{"compound": "Ti2MoCN2", "space_group": "Imm2", "method": "PBE", "mean atomic volume [Å³ per atom]": 9.9}
{"compound": "Pb2ZrNbO6", "space_group": "P4mm", "system": "+1.2% biaxial strain in the (001) plane", "method": "r²SCAN", "mean atomic volume [Å³ per atom]": 14.4}
{"compound": "NbTi2MoN4", "space_group": "P4/mmm", "system": "at 6 GPa", "method": "PBEsol", "mean atomic volume [Å³ per atom]": 9.6}
{"compound": "ordered Cd0.5Hg0.5Se", "space_group": "P3m1", "system": "-1% biaxial strain in the (0001) plane", "method": "r²SCAN", "mean atomic volume [Å³ per atom]": 29.0}
{"compound": "zinc-blende CdTe", "space_group": "F-43m", "measured": "volume 34.01 Å³/atom (diffraction)", "method": "r2SCAN+SOC", "mean atomic volume [Å³ per atom]": 35.3}
{"compound": "La2ScCoO6", "space_group": "P4/mmm", "system": "at 3 GPa", "method": "PET-OMat-S (machine-learned potential)", "mean atomic volume [Å³ per atom]": 12.2}
{"compound": "TiAu2", "space_group": "I4/mmm", "measured": "volume 16.74 Å³/atom (diffraction)", "method": "PET-OMat-S (machine-learned potential)", "mean atomic volume [Å³ per atom]": 17.1}
{"compound": "Cd2HgS2Se", "space_group": "Imm2", "method": "PBEsol", "mean atomic volume [Å³ per atom]": 26.1}
{"compound": "magnesium germanium nitride (MgGeN2)", "space_group": "R3m", "system": "at 5 GPa", "method": "PBE", "mean atomic volume [Å³ per atom]": 11.9}
{"compound": "LiFeN", "space_group": "P63mc", "method": "vdW-DF-C09", "mean atomic volume [Å³ per atom]": 10.5}
{"compound": "TiNbSiGe", "space_group": "Pmm2", "system": "-2% biaxial strain in the (001) plane", "method": "PBE", "mean atomic volume [Å³ per atom]": 15.8}
{"compound": "8H-silicon carbide", "space_group": "P63mc", "system": "-1.5% biaxial strain in the (0001) plane", "measured": "unstrained SiC (8-layer polytype, P63mc): volume 10.34 Å³/atom (diffraction)", "method": "GFN1-xTB (tight binding)", "mean atomic volume [Å³ per atom]": 11.0}
{"compound": "Ge3C", "space_group": "P-4m2", "system": "+2.4% biaxial strain in the (110) plane", "method": "GFN1-xTB (tight binding)", "mean atomic volume [Å³ per atom]": 18.5}
{"compound": "Fe5Co2Pd2Ni", "space_group": "Amm2", "system": "-2% uniaxial strain along [100]", "method": "MACE-MPA-0 (machine-learned potential)", "mean atomic volume [Å³ per atom]": 12.6}
{"compound": "In4P2AsSb", "space_group": "Amm2", "method": "GFN1-xTB (tight binding)", "mean atomic volume [Å³ per atom]": 28.6}
{"compound": "Cd6S3Se2Te", "space_group": "Cm", "system": "+1.6% uniaxial strain along [010]", "method": "Stillinger-Weber (force field)", "mean atomic volume [Å³ per atom]": 27.4}
{"compound": "Ga2AlPAs2", "space_group": "P3m1", "system": "+2.4% uniaxial strain along [0001]", "method": "PBE", "mean atomic volume [Å³ per atom]": 23.0}
{"compound": "Na6PBi", "space_group": "P-6m2", "system": "+2.25% biaxial strain in the (0001) plane", "method": "PET-OMAD-S (machine-learned potential)", "mean atomic volume [Å³ per atom]": 28.0}
{"compound": "PtPdNi2Si4", "space_group": "Pm", "system": "+0.75% uniaxial strain along [010]", "method": "PET-OMat-S (machine-learned potential)", "mean atomic volume [Å³ per atom]": 13.7}
{"compound": "ordered In0.5Ga1.5O3", "space_group": "Cm", "system": "-2% uniaxial strain along [100]", "method": "GFN1-xTB (tight binding)", "mean atomic volume [Å³ per atom]": 11.8}
{"compound": "Mo3O", "space_group": "P-31c", "system": "at 1.5 GPa", "method": "PBEsol", "mean atomic volume [Å³ per atom]": 13.0}
{"compound": "barium manganese arsenide (BaMn2As2)", "space_group": "I4/mmm", "method": "PBEsol", "remark": "not the ground state", "mean atomic volume [Å³ per atom]": 19.4}
{"compound": "ordered ZnS0.2Te0.8", "space_group": "R3m", "system": "-1.2% biaxial strain in the (0001) plane", "method": "PBEsol", "mean atomic volume [Å³ per atom]": 25.7}
{"compound": "Li2TiMoO6", "space_group": "P4/mmm", "system": "at 10 GPa", "method": "PET-MAD-S 1.6 (machine-learned potential)", "mean atomic volume [Å³ per atom]": 10.7}